Calculated properties

r²SCAN gives pyrite-type SiAs<sub>2</sub> a V/N of 18 Å^3/atom. Experiment gives it a volume of 18.21 Å³/atom (diffraction).
r²SCAN fit to orders gives Fe1 O2 Tl1 (R32) (transition: Néel) a Weiss temperature θ from a fit to spin-configuration energies of -1957 K, a magnon bandwidth from energy mapping of 181 meV and a spin-wave velocity (total-energy mapping) of 63.2 km/s.
GGA-PBE predicts that colquiriite-type LiSrAlF<sub>6</sub> has a formation enthalpy of -3.6 eV atom⁻¹.
r²SCANh gives Br1 O3 Tl1 (R3m) a net magnetic moment μ of 0.0 μ_B/atom.
r²SCAN+rVV10 gives Cr1 Mn3 Te4 (P6<sub>3</sub>/mmc) a net magnetic moment μ of 0.5 μ_B/atom.
GGA-PBE predicts that Cl6 Cr1 Li1 Mn1 (R3) has a net magnetic moment μ of 0.2 μ_B/atom.
r²SCAN predicts that CrVO<sub>4</sub>-III has a computed electronic band gap of 2.0 eV. Measurements on it find an optical gap of 2.62 eV (from a Tauc plot for direct transitions, at room temperature, by optical absorption, on a pressed polycrystalline pellet).
r²SCAN gives Cr1 P1 Ta1 (P-62m) a net magnetic moment μ of 0.1 μ_B/atom.
r²SCAN predicts that As2 O6 Sr1 (P6<sub>3</sub>/mcm) has a density ρ of 4.94 g/cm^3, a formation energy with respect to competing phases of -94 meV atom⁻¹ and a cohesive energy of 4.67 eV atom⁻¹.
r²SCAN predicts that CoRh (Pm-3m) has a current spin polarisation (positive for majority spin) of -3 %.
an optimally tuned hybrid with spin-orbit coupling gives phoenicochroite (Pb<sub>2</sub>CrO<sub>5</sub>) a computed electronic band gap of 3.0 eV. In the lab, Pb2CrO5 (C2/m) shows a band gap of 2.4 eV (film, spectral photoconductivity).
r²SCAN predicts that ZrPtAl (Pnma) has a density ρ of 9.79 g/cm^3, a formation energy with respect to competing phases of 9 meV atom⁻¹, a cohesive energy of 6.12 eV atom⁻¹ and a D(E<sub>F</sub>) of 0.50 per eV per atom.
PBE0 predicts that RbAgF4 (P42/m) has a V/N of 29 Å^3/atom.
r²SCAN predicts that SrMn3O6 (R3) has a density ρ of 5.23 g/cm^3, a formation energy with respect to competing phases of 92 meV atom⁻¹ and a cohesive energy of 5.12 eV atom⁻¹.
vdW-DF-cx gives P2 Sb1 Se6 Tl1 (R3) a V/N of 27 Å^3/atom.
r²SCAN+rVV10 predicts that K1 Pd1 S2 (P2/m) has a V/N of 22 Å^3/atom.
r²SCAN gives Cr1 Si1 Zr1 (Pnma) a shear modulus of 89 GPa and an E of 216 GPa.
r²SCAN gives Pb1 Y1 Zn1 (P6<sub>3</sub>mc) a net magnetic moment μ of 0.0 μ_B/atom.
r²SCAN gives As2 Hg1 Li4 (Ima2) a V/N of 17 Å^3/atom.
r²SCAN predicts that AuIn2 (R-3m) has a smallest unscreened plasma frequency for any polarisation direction of 4.13 eV, a largest principal value of the plasma frequency tensor of 4.58 eV, an rms Fermi velocity of 8.30 10⁵ m/s, a ρ × λ of 23.9 10⁻¹⁶ Ω m², a ρλ along the best axis of 20.5 10⁻¹⁶ Ω m² and a resistivity scaling figure of merit ρ<sub>0</sub> × λ (worst axis) of 26.1 10⁻¹⁶ Ω m².
r²SCAN predicts that B1 C2 Mn6 Si1 (C2/m) has a density ρ of 6.37 g/cm^3, a formation energy with respect to competing phases of 37 meV atom⁻¹, a cohesive energy of 4.74 eV atom⁻¹ and a D(E<sub>F</sub>) of 0.32 per eV per atom.
GGA-PBE gives Sm2RhPd3In2 (Pn-3m) a V/N of 20 Å^3/atom.
HSE predicts that Bi1 F6 Na1 (R-3) has a computed electronic band gap of 5.3 eV.
HSE predicts that As1 Bi1 Ca2 O6 (Cmc2<sub>1</sub>) has a computed electronic band gap of 4.5 eV.